Simulation summary

| formula | symmetry | functional | remark | result | expt. |
|---|---|---|---|---|---|
| anti-Ruddlesden–Popper Ba₄As₂O | I4/mmm, tetragonal | r2SCAN | - | electron effective mass 0.30 electron masses | - |
| Ba₂WO₅ | Pnma, orthorhombic | r2SCAN | - | formation energy -2.95 eV per atom | - |
| MoTcTe₂ | P6̄, hexagonal | r2SCAN+rVV10 | - | density 7.02 g/cm³; energy above competing phases 58 meV/atom; cohesive energy 4.68 eV/atom; states at Fermi level 0.27 per eV per atom | - |
| BaAg₂Tl | Pmma, orthorhombic | linear response in PBEsol | - | electron-phonon coupling λ 0.53 | - |
| K₄TiSe₄ | Pnma, orthorhombic | r2SCAN+rVV10 with independent particles and HSE06's gap, at long wavelengths | - | long-wave birefringence by independent particles 0.017; long-wave refractive index by independent particles 2.04 | - |
| BaLaPd2P2 | P21 | r2SCAN | - | root-mean-square Fermi velocity 2.81 10⁵ m/s | - |
| matlockite-type barium hydride bromide | - | HSE06 | - | theoretical least direct gap 4.10 eV | - |
| La₂YbTh | P4/mmm, tetragonal | r2SCAN | - | magnetic moment 0.00 μB per atom | - |
| TlCl (thallous chloride) | Fm3̄m, cubic | r2SCAN | - | magnetic moment 0.00 μB per atom | - |
| scheelite-type yttrium orthovanadate | - | r2SCAN | - | static dielectric constant 15.6 | YVO4 (I41/amd): static permittivity = 9.9 (polycrystal, microwave dielectric measurement) |
| BaGaSnH | P3m1 | derived from G0W0 from r2SCAN (with r2SCAN's spin-orbit coupling added) | - | theoretical mismatch between 1.7 eV and the gap by G0W0 with spin-orbit coupling 1.04 eV | - |
| CsKAg | Cmcm | r2SCAN | - | density 2.44 g/cm³; cohesive energy 1.34 eV/atom; states at Fermi level 0.746 per eV per atom | - |
| K₂TeOF₄ | Cmcm, orthorhombic | r2SCAN+rVV10 | - | formation energy -2.48 eV per atom | - |
| Cs₂RbNa₂H₅ | I4/mmm, tetragonal | r2SCAN+rVV10 | - | theoretical band gap 3.12 eV | - |
| K₂Cd₂GeAs | P4mm, tetragonal | r2SCAN | - | resistivity at 300 K of a square wire 8 nm wide in r2SCAN 25.1 μΩ cm | - |
| Rb2Pd2TlBi | Pm | PBEsol | - | magnetic moment 0.00 μB per atom | - |
| Na8Ni3Ga4 | P4/nmm | r2SCAN+rVV10, for the best-conducting or the mean polarisation | above a zero of ε1 at 4.20 eV that is too damped to count | energy of the lowest plasmon for the best-conducting or the mean polarisation 10.28 eV | - |
| LaSe₂ (lanthanum diselenide) | P2₁/c, monoclinic | r2SCAN | - | volume 26.4 Å³ per atom | - |
| TlMgTa2O6 | R3 | r2SCAN | - | formation energy -2.51 eV per atom | - |
| ferroelectric tin hypothiodiphosphate | - | r2SCAN, static, by perturbation theory | - | powder-averaged static d 15.57 pm/V; largest static d for like polarisations 26.83 pm/V | - |
| Ti₂Nb₄HgIn | Pmmm, orthorhombic | r2SCAN | - | density 8.90 g/cm³; energy above competing phases 71 meV/atom; states at Fermi level 1.22 per eV per atom | - |
| BaPdPtIn₂ | I4mm, tetragonal | PBEsol | - | logarithmic mean energy of the phonons that couple 7.9 meV; London penetration depth without defects 45 nm; coherence length without defects 3071 nm; product of λ and the phonons' mean square energy 45 meV² | - |
| K₂NiS₂ | Immm, orthorhombic | r2SCANh | - | magnetic moment 0.00 μB per atom | - |
| TbRu₂CP | Cmcm, orthorhombic | r2SCAN | 4f moments left out | magnetic moment 0.00 μB per atom | - |